DFT results

IrCu$_{3}$Al$_{8}$ intermetallic [No. 21] by PET-OMAD-S (machine-learned potential) → bulk modulus B$_{0}$ 114 GPa
lithium iodide [No. 225] by SCAN → bulk modulus B$_{0}$ 22 GPa [experiment: bulk modulus 17.2 GPa (rock-salt)]
Na [P63/mmc] by PBEsol → bulk modulus B$_{0}$ 8 GPa [experiment: Na (phase not stated): bulk modulus 6.8 GPa (single crystal, 195 K, from single-crystal elastic constants)]
Ge7Sn5 [R3] by PET-OMat-S (machine-learned potential) → bulk modulus B$_{0}$ 47 GPa
V$_{2}$NbMo$_{2}$C$_{5}$ (vanadium niobium molybdenum carbide) [No. 139] by PET-MAD-S 1.6 (machine-learned potential) → bulk modulus B$_{0}$ 261 GPa
In$_{3}$Ga$_{2}$AlSb$_{6}$ (indium gallium aluminum antimonide) [No. 21] by PET-OMAD-S (machine-learned potential) → bulk modulus B$_{0}$ 43 GPa
CoCu intermetallic [No. 187] by PBE → bulk modulus B$_{0}$ 166 GPa
Mg3ZnO4 [Pm-3m] by MACE-MPA-0 (machine-learned potential) → bulk modulus B$_{0}$ 157 GPa
HfZrIr$_{6}$B (hafnium zirconium iridium boride) [No. 99] by SevenNet-0 (machine-learned potential) → bulk modulus B$_{0}$ 266 GPa
CuRhAl [Pmmm] by PET-OMat-S (machine-learned potential) → bulk modulus B$_{0}$ 124 GPa
La2CuS4 [I4/mmm] by SevenNet-0 (machine-learned potential) → bulk modulus B$_{0}$ 87 GPa
rock salt tin(II) selenide by r²SCAN → bulk modulus B$_{0}$ 54 GPa [experiment: SnSe (alpha-SnSe, GeS type, orthorhombic Pnma): bulk modulus 31.1 GPa (synchrotron powder XRD in DAC)]